Simulation summary

* Ruddlesden–Popper O₇Sr₃Ti₂, biaxial ε_∥ = -3%, (110) plane: HSE06 calculated E_g (direct) 3.635 eV
* Cl₂OSe in P2₁/m, at 0.5 gigapascals: r2SCAN+D3(BJ) calculated E_g (direct) 3.458 eV
* CdLi₄N₂ in C2/m, biaxial ε_∥ = +1.2%, (0001) plane: PBE0-1/3 calculated E_g (direct) 3.760 eV, optical transition energy (median) 6.540 eV
* Al₃Ca₃O₁₄Sn₂Ta in P321: optB88-vdW calculated E_g (direct) 3.296 eV
* β-tridymite O₂Si in P6₃/mmc, applied [112̄0]–[0001] shear of +2.25%: B1WC calculated E_g (direct) 7.202 eV; vs experiment: unstrained O2Si (P42/mnm): optical gap = 8.75 eV (single crystal, 290 K, optical absorption threshold)
* C₈H₈N₄O₂ in P2₁/c: rVV10 calculated E_g (direct) 4.194 eV
* Sr2CdZnO2Se2 in P3m1, on the lattice of Sr2CdZnO2S2: PBEsol calculated E_g (direct) 1.709 eV
* AuCs₃Ge₄ in Pmmn: BLYP calculated E_g (direct) 1.048 eV
* Cd₆S₂Se₃Te in Pm: PBEsol calculated E_g (direct) 0.313 eV
* InSe₆TlZn₃ in R3: B3PW91 calculated E_g (direct) 1.714 eV
* C₆H₁₄P₄O₄Te₂ in P1̄, biaxial ε_∥ = +1.2%, (001) plane: HSE06+D3(BJ) calculated E_g (direct) 1.287 eV, orientationally averaged effective hole mass (harmonic average) 2.005 m0
* CaTe in Pm3̄m: r2SCAN50 calculated E_g (direct) 2.484 eV